| crystal | symmetry | case | functional | calculated band gap [eV] | experiment |
|---|---|---|---|---|---|
| CsLaTe2(11-20) slab | R3m | 11.7 Å thick film | HSE06 hybrid DFT | 2.15 | - |
| CaSn2S5 | Pmmn | ultrathin sheet, 2-layer stack | r2SCAN+D3(BJ) | 1.69 | - |
| ilmenite ZnSnO3(10-11) slab | - | 4.4 Å thick film | HISS | 4.11 | bulk ZnSnO3 (R-3): band gap = 3.7 eV (powder, optical absorption) |
| ordered In0.75Ga0.25Se0.75S0.25 | Pm | - | HSE06+D3(BJ) | 1.40 | - |
| SrSnSe2 | Cm | - | HSE06 hybrid DFT | 0.76 | - |
| SnGe5(010) slab | P21/m | H-capped slab of thickness 8.2 Å | HSE06 hybrid DFT | 1.46 | - |
| BaMgPt2Al(100) slab | I-4m2 | 6.4 Å thick film | DFT (PBEsol) | 0.00 | - |
| MgYZn | P-62m | - | r2SCAN meta-GGA | 0.00 | - |
| MgLa4Cu(101) slab | P4/mmm | 10.6 Å thick film | HSE06 hybrid DFT | 0.00 | - |
| V7Sn | I4/mmm | (100) surface, 10.6 Å film | HSE06 hybrid DFT | 0.00 | - |
| YAlO3 | - | (010) film, about 11 Å thick (on the ordered crystal's own axes), with S for the outermost O | HISS | 3.62 | - |
| YZr2Ga(010) slab | Cmcm | 10.3 Å thick film | HISS | 0.00 | - |
| V2CrS6 | C2/m | sheet, 1 layer | r2SCAN meta-GGA | 0.00 | - |
| HfPd2Ag(110) slab | P4/mmm | 9.6 Å thick film | HSE12s | 0.00 | - |
| YCuPb(10-10) slab | P63mc | 11.8 Å thick film | HSE03 | 0.00 | - |
| KTlSe2(101) slab | I4/mcm | 13.2 Å thick film | r2SCAN+D3(BJ)-ATM | 1.48 | - |
| BaRuIrGe2(100) slab | I-4m2 | 8.5 Å thick film | HSE06 hybrid DFT | 0.17 | - |
| Cd6SSe4Te(100) slab | C2 | 6.5 Å thick film | HSE06 hybrid DFT | 2.31 | - |
| IrPd3(100) slab | I4/mmm | 3.9 Å thick film | vdW-DF-cx | 0.00 | - |
| CuAuO2 | P63/mmc | (10-10) surface, 12.9 Å film | HSE06 hybrid DFT | 0.00 | - |
| PdTl2Cl6(111) slab | Fm-3m | 11.2 Å thick film | rev-vdW-DF2 | 1.39 | - |
| ordered Cd0.2Zn0.8S0.4Te0.6 | R3m | - | HSE06 hybrid DFT | 1.33 | - |
| VWFe2 | - | thin (110)-oriented layer, ~8 Å thick, outermost Fe replaced by Ni | HSE06 hybrid DFT | 0.00 | - |
| Ti3Ga | Pm-3m | (111) surface, 11.5 Å film | HISS | 0.00 | - |